According to r2SCANh, Cd5S2Se2Te (No. 119) ([001] axis strained uniaxially by -3%) has a calculated lowest direct band-gap energy E_dir of 1.601 eV.

According to HSEsol, Pb2SnZr3O9 (P-3m1) has a calculated lowest direct band-gap energy E_dir of 3.176 eV.

According to DFT (r2SCAN), Cd2SeTe (No. 156) ((11-20) biaxial strain, ε = -1%) has a calculated lowest direct band-gap energy E_dir of 0.741 eV.

At the DFT-PBE level, AlSc2Y2N5 (No. 160) (remark: doubtful: the gap is so narrow that the bands may be crossed or inverted) shows a calculated lowest direct band-gap energy E_dir of 0.995 eV.

At the HSE06@PBE level, Ta2O5 (No. 59) ([010] axis strained uniaxially by -2.25%) shows a calculated lowest direct band-gap energy E_dir of 4.890 eV. When unstrained Ta2O5 (Amm2) is measured, the band gap is 4.0 eV (powder, diffuse reflectance).

At the HSE06@PBE level, ZnMgO2 (No. 31) ((001) biaxial strain, ε = +0.5%) shows a calculated lowest direct band-gap energy E_dir of 3.512 eV. As measured, ZnMgO2 (alloy, P63mc) has a band gap of 4.5 eV (film).

According to DFT (LDA), CuLuH2F2 (No. 160) has a calculated lowest direct band-gap energy E_dir of 1.761 eV.

According to DFT-PBE, Zr2PbBaO6 (No. 123) has a calculated lowest direct band-gap energy E_dir of 3.506 eV.

According to HSE06@PBE, ZrHfO4 (No. 12) ((010) biaxial strain, ε = +1%) has a calculated lowest direct band-gap energy E_dir of 5.433 eV.

At the HSE06@PBE level, Li2O (No. 225) shows a calculated lowest direct band-gap energy E_dir of 7.096 eV.

According to mBJ, TiZrPb2O6 (No. 160) ((0001) biaxial strain, ε = -0.5%) has a calculated lowest direct band-gap energy E_dir of 3.350 eV.

According to PBEsol+SOC, a two-dimensional structure of ZrSSe (-1.5% equibiaxial in-plane strain) has a calculated lowest direct band-gap energy E_dir of 1.090 eV.

According to DFT (r2SCAN), AlSc2BiO6 (No. 146) has a calculated lowest direct band-gap energy E_dir of 2.950 eV.

At the DFT-PBE level, Co3VLi2O8 (No. 160) shows a calculated lowest direct band-gap energy E_dir of 0.462 eV.

At the hybrid DFT (HSE06) level, SnSi7 (P-43m) shows a calculated lowest direct band-gap energy E_dir of 0.745 eV.

According to GW (G0W0@PBE), In2SeS (No. 156) has a calculated lowest direct band-gap energy E_dir of 1.048 eV.

At the DFT-PBEsol level, NbTaLi2O6 (No. 148) (ε_biax = +2.4% in the (0001) plane, all other strains zero) shows a calculated lowest direct band-gap energy E_dir of 2.852 eV.

At the HSE06@PBE level, SnPtS4 (P2/m) shows a calculated lowest direct band-gap energy E_dir of 1.683 eV.

According to HSE06@PBE, 6H-CdI2 (No. 164) ((0001) biaxial strain, ε = +3%) has a calculated lowest direct band-gap energy E_dir of 3.026 eV. In the lab, CdI2 (P63mc) shows a smallest direct gap of 3.8 eV (at an unstated temperature, by optical reflectivity, on a single crystal).

At the HSE03 level, skippenite (Bi2Se2Te) (R-3m) shows a calculated lowest direct band-gap energy E_dir of 0.870 eV. In experiments on Bi2Se2Te (alloy, R-3m), the band gap is 0.25 eV (ARPES at 10-80 K).

According to rev-vdW-DF2, PtSnSe4 (No. 13) ([010] axis strained uniaxially by -1.6%) (remark: doubtful: the gap is so narrow that the bands may be crossed or inverted) has a calculated lowest direct band-gap energy E_dir of 0.089 eV.

According to PBE0@PBE, Zn2CdMgO4 (No. 156) ([1-100] axis strained uniaxially by -3%) has a calculated lowest direct band-gap energy E_dir of 2.629 eV.

At the DFT-PBEsol level, a two-dimensional structure of BN shows a calculated lowest direct band-gap energy E_dir of 4.649 eV.

At the GW (G0W0@PBE) level, Al2GaPAs2 (No. 156) ((0001) biaxial strain, ε = +0.75%) shows a calculated lowest direct band-gap energy E_dir of 1.684 eV.

According to hybrid DFT (HSE06), 1T-PtS2 has a calculated lowest direct band-gap energy E_dir of 1.598 eV.

At the HSE06@PBE level, MoWSeTe3 (No. 156) ((0001) biaxial strain, ε = -1%) (remark: doubtful: the step to a band edge, which was taken from another method's bands, may not hold here) shows a calculated lowest direct band-gap energy E_dir of 1.379 eV.

At the optB88-vdW level, trigonal Te (P3121) (remark: doubtful: the gap is so narrow that the bands may be crossed or inverted) shows a calculated lowest direct band-gap energy E_dir of 0.134 eV. Experiment gives it a band gap of 0.33 eV.

According to optB88-vdW, Ga5AlN6 (P31m) (+1.5% biaxial strain in the (0001) plane, other dimensions held) has a calculated lowest direct band-gap energy E_dir of 1.939 eV.

According to r2SCAN+D4, Ag2In2SSe3 (C2) has a calculated lowest direct band-gap energy E_dir of 0.481 eV.

At the HSE06@PBE level, C (Fd-3m) (+1% biaxial strain in the (111) plane, other dimensions held) shows a calculated lowest direct band-gap energy E_dir of 6.774 eV. When unstrained C (diamond, Fd-3m) is measured, the smallest direct gap is 7.02 eV (single crystal, 295 K, type IIb, optical).

According to hybrid DFT (HSE06), TiZrSn2O6 (No. 99) has a calculated lowest direct band-gap energy E_dir of 2.821 eV.

At the SCAN level, La3AgGeS7 (P63) shows a calculated lowest direct band-gap energy E_dir of 2.425 eV. Experiment gives it a band gap of 2.5 eV (hexagonal).